Formula & Symmetry & System & Functional & Average volume per atom [Å³/atom] & lab value \\
\hline
Ti$_2$CuAl$_3$ & #166 & +1.5% equibiaxial strain in (11$\bar{2}$0) & DFT-HSE06 & 15.5 & - \\
TaNb & Fd-3m & - & MACE-MPA-0 (machine-learned potential) & 18.3 & - \\
Ti3Nb3Al2C4 & P3m1 & - & DFT-PBEsol & 12.7 & - \\
ZrNbSe$_4$ & #10 & - & rVV10 & 24.2 & - \\
PtAuIn & Imma & - & BLYP & 23.3 & - \\
fluorite-type PbO$_2$ & - & - & DFT (LDA) & 12.2 & PbO2 (P42/mnm): volume = 13.88 Å³/atom (diffraction) \\
TiPt2Se4Te2 & P-3m1 & -1% uniaxial strain along [11-20] & HSE06+D3(BJ) & 21.3 & - \\
K$_2$ClBr & #166 & - & DFT-r2SCAN & 33.5 & - \\
PdNiAgIn2 & P3m1 & at 12 GPa & DFT (LDA) & 15.9 & - \\
CdGa$_4$P$_4$Se & #160 & - & DFT-r2SCAN & 21.6 & - \\
ZrInGa2 & I-4m2, tetragonal & - & MACE-MPA-0 (machine-learned potential) & 19.2 & - \\
Ba$_3$SrMg$_2$P$_4$ & #8 & - & DFT-PBEsol & 28.6 & - \\
CsCl-type CoAl & - & - & DFT-HSE06 & 11.1 & - \\
15R-ZnS & - & +1.5% equibiaxial strain in (0001) & DFT-r2SCAN & 20.0 & unstrained ZnS (15-layer polytype, R3m): volume = 19.85 Å³/atom (diffraction) \\
hcp Ti & - & under uniaxial strain of -1% in the [11$\bar{2}$0] direction & DFT-r2SCAN & 17.2 & unstrained Ti (P63/mmc): volume = 17.66 Å³/atom (diffraction) \\
Ti$_4$ZnInO$_2$ & #187 & - & DFT-r2SCAN & 13.6 & - \\